[PBEsol] Ta3Mn3Ir3Al2Tl (Imm2), -0.75% biaxial strain in the (001) plane: volume = 14 Å³ per atom
[PBEsol] intermetallic NiCu₃Mg₂ (P3̄m1): lowest optical phonon at the zone centre (negative if imaginary) = 52.66 cm⁻¹
[HSE06] InCl (Cmcm), +1.5% biaxial strain in the (001) plane: computed band gap = 1.7 eV
[PBEsol] A15 PtV₃ (Pm3̄n), +0.75% uniaxial strain parallel to [110]: volume = 13 Å³ per atom [measured: unstrained PtV3 (Pm-3n): volume = 13.89 Å³/atom (diffraction)]
[r2SCAN-L] intermetallic Ni₂AuGa (P4/mmm), biaxially strained by -1.2% in the (001) plane: volume = 13 Å³ per atom
[PBEsol] calcium magnesium antimonide (CaMg₂Sb₂) (P3̄m1), biaxially strained by +1% in the (0001) plane: mean electron effective mass = 0.29 electron masses
[PBEsol] AuRbICl (Cm), with the lattice vectors of KAuICl: static dielectric constant = 4
[r²SCAN] thallium magnesium scandium chloride (TlMgScCl₆) (P312): density = 3.112 g/cm³, mean distance to the nearest neighbour = 2.578 Å, lattice constant a = 6.512 Å, lattice constant c = 7.067 Å, mean distance from the Sc site to its 6 nearest neighbours = 2.497 Å
[HSE06] scandium aluminum nitride (ScAl₄N₅) (I4̄m2), -2.25% uniaxial strain parallel to [100]: computed band gap = 3.7 eV [measured: Al0.8Sc0.2N (alloy, P63mc): band gap = 5.0 eV (film, absorption edge from spectroscopic ellipsometry)]
[PBEsol] intermetallic Ta₂Mo (P3̄m1): bulk modulus = 230 GPa
[GFN1-xTB (tight binding)] indium gallium nitride (InGa₂N₃) (Imm2), biaxially strained by -1% in the (100) plane: volume = 14 Å³ per atom
[PBEsol] NiAs-type BaO (P63/mmc), -2% biaxial strain in the (10-10) plane (remark: without LO-TO splitting): highest zone-center phonon frequency = 440 cm⁻¹ [measured: unstrained BaO (Fm-3m): highest zone-centre phonon = 146 cm⁻¹ (infrared TO mode)]
[PBEsol] Zr₂SeS (Imma): density of states within about 0.4 eV of the Fermi level = 0.615 states/eV per atom, highest zone-centre vibration of the computed cell = 294.4 cm⁻¹
[PBEsol+SOC] intermetallic LaIrCuZn (R3m): density of states within about 0.2 eV of the Fermi level = 0.535 states/eV per atom
[rSCAN] palladium platinum germanide (PdPt₃Ge₄) (Pm): density of states within about 0.4 eV of the Fermi level = 0.266 states/eV per atom
[PBEsol+D3(BJ)] Rb₄HCl₂Br (P2/m), +1% uniaxial strain parallel to [100]: lowest optical phonon at the zone centre (negative if imaginary) = 34.19 cm⁻¹